DFT results

LDA gives the Fe-Ir-Zn compound FeIr2Zn (P4/mmm, tetragonal) (remark: not the ground state) a density of states within about 0.2 eV of the Fermi level of 0.897 states/eV per atom, a mean Fermi velocity of 3.777 10⁵ m/s, a spin polarisation near the Fermi level of 14.93 % and a largest spin moment on one atom of 1.429 μB.
r²SCAN gives the barium lead tantalum oxide BaPbTa2O6 (P4/mmm, tetragonal) (biaxial ε∥ = +1%, (001) plane) a density of states within about 0.2 eV of the Fermi level of 0.342 states/eV per atom, an energy relative to the unstrained cell of 3.250 meV/atom and a mean in-plane stress, positive in tension of 3.929 GPa.
revTPSS predicts that NiFe (Pm-3m) has a density of states within about 0.2 eV of the Fermi level of 1.399 states/eV per atom, a spin polarisation near the Fermi level of -78.89 % and a largest spin moment on one atom of 2.787 μB. Experiment gives NiFe (alloy, Fm-3m) an ordered moment of 2.6 μB (for Fe, neutron diffuse scattering).
r2SCAN-L gives the Co-Pt compound Co2Pt (P-3m1, trigonal) (biaxial ε∥ = -1%, (0001) plane) a density of states within about 0.2 eV of the Fermi level of 0.800 states/eV per atom, a mean Fermi velocity of 4.122 10⁵ m/s, a spin polarisation near the Fermi level of -60.35 %, a largest spin moment on one atom of 1.833 μB and a mean in-plane stress, positive in tension of -4.691 GPa.
WC gives the Ir-Cd compound Ir7Cd (Fm-3m, cubic) (remark: doubtful) a density of states within about 0.2 eV of the Fermi level of 0.806 states/eV per atom.
GGA-PBEsol predicts that the magnesium lanthanum tantalum oxide MgLa2TaO6 (R-3, rhombohedral) (biaxial ε∥ = -1%, (11-20) plane) has a density of states within about 0.2 eV of the Fermi level of 0.404 states/eV per atom, an energy relative to the unstrained cell of 2.200 meV/atom and a mean in-plane stress, positive in tension of -2.829 GPa.
AM05 predicts that La5As4Bi (I4/mmm) (-2% uniaxial strain along [110]) has a density of states within about 0.2 eV of the Fermi level of 0.104 states/eV per atom.
TPSS predicts that Sc3TaCo4 (P4/mmm) (-1% biaxial strain in the (001) plane) has a density of states within about 0.2 eV of the Fermi level of 0.826 states/eV per atom.
TASK gives TiS (P63/mmc) (at 3 GPa) (remark: doubtful: the average over energy may be far from the value at the Fermi level itself, and can even change the other way) a density of states within about 0.2 eV of the Fermi level of 0.591 states/eV per atom.
r²SCAN gives the magnesium rhodium copper oxide Mg2RhCuO6 (R3, rhombohedral) (+2% [11-20] uniaxial strain) (remark: doubtful: the average over energy may be far from the value at the Fermi level itself, and can even change the other way) a density of states within about 0.2 eV of the Fermi level of 0.561 states/eV per atom.
LDA gives the Ir-Co compound IrCo3 (Pm-3m, cubic) (in the unit cell of IrPd3) (remark: doubtful) a density of states within about 0.2 eV of the Fermi level of 1.551 states/eV per atom.
GGA-PBEsol gives Y4PdAl3 (Pmm2) a density of states within about 0.2 eV of the Fermi level of 0.880 states/eV per atom.
HSE gives As3 Ge1 Zr2 (P-4m2, tetragonal) a density of states within about 0.2 eV of the Fermi level of 0.251 states/eV per atom, an elastic constant C11 of 218.9 GPa, an elastic constant C12 of 81.79 GPa, an elastic constant C13 of 57.71 GPa, an elastic constant C33 of 243.9 GPa and an elastic constant C44 of -37.88 GPa.
HSE predicts that Ge1 Si5 Ti3 (C2, monoclinic) (-1.5% [100] uniaxial strain) has a density of states within about 0.2 eV of the Fermi level of 0.321 states/eV per atom, an energy relative to the unstrained cell of 3.372 meV/atom and a uniaxial stress, positive in tension of -5.121 GPa.
BEEF-vdW predicts that the Ru-Ni-Ag-Al compound Ru2NiAgAl6 (Amm2, orthorhombic) has a density of states within about 0.2 eV of the Fermi level of 0.160 states/eV per atom.
GGA-PBEsol gives the Mn-Co-In compound MnCo2In3 (P4/mmm, tetragonal) a density of states within about 0.2 eV of the Fermi level of 0.601 states/eV per atom, a spin polarisation near the Fermi level of -20.72 %, a shear modulus (Hill average) of 54.10 GPa, a Young's modulus (Hill average) of 141.3 GPa, an elastic constant C11 of 178.7 GPa and an elastic constant C12 of 81.95 GPa.
r²SCAN gives the Nb-W compound Nb6W (C2/m, monoclinic) a density of states within about 0.2 eV of the Fermi level of 1.199 states/eV per atom.
OFR2 predicts that the V-Nb-W-Ru compound VNbWRu3 (P4mm, tetragonal) (biaxial ε∥ = -1.6%, (001) plane) has a density of states within about 0.2 eV of the Fermi level of 0.939 states/eV per atom.
HSE gives the Mg-Ir-Pt-Al compound Mg4IrPtAl2 (P-6m2, hexagonal) (+2% (0001) biaxial strain, out-of-plane dimension fixed) a density of states within about 0.2 eV of the Fermi level of 0.361 states/eV per atom and a mean in-plane stress, positive in tension of 5.109 GPa.
r²SCAN gives the Ta-Ir compound Ta9Ir (C2/m, monoclinic) a density of states within about 0.2 eV of the Fermi level of 0.852 states/eV per atom.
rSCAN predicts that TaSn (P63/mmc) has a density of states within about 0.2 eV of the Fermi level of 1.085 states/eV per atom.
HSE predicts that the tin molybdenum selenide SnMoSe4 (Cm, monoclinic) has a density of states within about 0.2 eV of the Fermi level of 0.282 states/eV per atom.
rVV10 predicts that the manganese cobalt germanide Mn2CoGe (P4/mmm, tetragonal) (+3% (001) biaxial strain, out-of-plane dimension fixed) has a density of states within about 0.2 eV of the Fermi level of 0.917 states/eV per atom, a mean Fermi velocity of 1.914 10⁵ m/s, a spin polarisation near the Fermi level of -17.03 %, a largest spin moment on one atom of 2.374 μB, a magnetocrystalline anisotropy (positive for an easy axis) of 0.076 meV/atom and a magnetocrystalline anisotropy per volume (positive for an easy axis) of 0.939 MJ/m³.
BEEF-vdW gives the indium gallium selenide InGa2Se4 (P-42m, tetragonal) (+2.4% (100) biaxial strain, out-of-plane dimension fixed) a density of states within about 0.2 eV of the Fermi level of 0.360 states/eV per atom and a mean in-plane stress, positive in tension of 1.201 GPa.